r2SCAN+SOC predicts that the tantalum molybdenum carbide Ta3Mo2C5 in Immm (remark: doubtful: it includes the strain energy of another functional's geometry) has a formation energy per atom of -0.40 eV atom⁻¹.
PBE predicts that the lithium copper oxide LiCuO in I4/mmm has a formation energy per atom of -1.22 eV atom⁻¹. Experimentally, LiCuO (I4/mmm) has a formation enthalpy of -391.1 kJ/mol (powder, 298 K, HCl solution calorimetry at room temperature).
LDA predicts that CdZn3O4 in Cm (remark: doubtful: it includes the strain energy of another functional's geometry) has a formation energy per atom of -1.50 eV atom⁻¹.
r²SCAN predicts that the beryllium zinc oxide Be3ZnO4 in Amm2 (remark: doubtful: it includes the strain energy of another functional's geometry) has a formation energy per atom of -2.55 eV atom⁻¹.